compound, symmetry, case, theory, remark, result, measured
Ag2S (disilver sulfide), Cmcm, "(100) surface, 4.6 Å film", DFT-PBE, -, electron affinity 3.46 eV, Ag2S (P21/c): electron affinity = 3.66 eV
AuBiTe4(100) surface, P2/m, 11.7 Å film, DFT-PBEsol, -, mean distance to the nearest neighbour 2.788 Å; distance between the film's outermost nuclei 9.493 Å; shortest distance between two atoms 2.689 Å, -
Cr3Ga, Pm-3n, -, DFT-PBEsol, -, formation energy -0.08 eV/atom, "formation enthalpy = -47.1 kJ/mol (give or take 0.019, by high-temperature direct synthesis calorimetry)"
zinc-blende boron nitride, -, -, PW91, -, volume 5.9 Å³/atom, volume = 5.91 Å³/atom (diffraction)
NbS3SeSn, Cm, "free-standing 2D crystal, 1 layer", DFT (LDA), -, work function 5.66 eV, -
scotlandite (lead sulphite), -, "(010) surface, 8.1 Å film", HSE06@PBE, -, electron affinity 3.13 eV, -
Mo3NbS8, Imm2, "nitrogen substituting for sulfur (N_S) (site 4 of 4), 6.25% N", PBE+D3(BJ), "doubtful: the average over energy may be far from the value at the Fermi level itself, and can even change the other way", density of states within about 0.4 eV of the Fermi level 0.246 states/eV per atom, -
α-zirconium monosilicide(010) surface, Pnma, 7.5 Å film, DFT (LDA), -, density of states within about 0.2 eV of the Fermi level 0.478 states/eV per atom, -
Zn3STe2, F222, -, DFT-PBE, doubtful, mean electronic relative permittivity 8.245; long-wavelength refractive index (mean over directions) 2.871, -
Ti2N (dititanium nitride), I4_1/amd, "(001) surface, 8.7 Å film", DFT (LDA), -, surface energy 2.32 J/m2, -
thortveitite-type Mg2As2O7, C2/m, "(110) surface, 15.5 Å film", DFT-r2SCAN, "doubtful: the cells may differ in a second way, such as a distortion that only some of them made, so their differences needn't come from the stated change", ionization energy 8.00 eV, -
IrPtRh4Co6, P1, -, DFT-PBEsol, -, formation energy 0.04 eV/atom, -
ZnTe (zinc telluride), F-43m, -, SevenNet-l3i5 (machine-learned potential), -, volume 29.6 Å³/atom, volume = 28.22 Å³/atom (diffraction)
CCaFKO3(11-20) surface, P-6m2, 10.3 Å film, DFT-HSE06, -, ionization energy 6.98 eV, -
SiO2 (silicon(IV) oxide), -, "slab model of the (010) surface, about 9 Å thick", SCAN, -, electron affinity 4.81 eV, -
Cr3NiSb4(10-10) surface, P-3m1, 6.8 Å film, DFT-PBEsol, -, surface energy 1.09 J/m2, -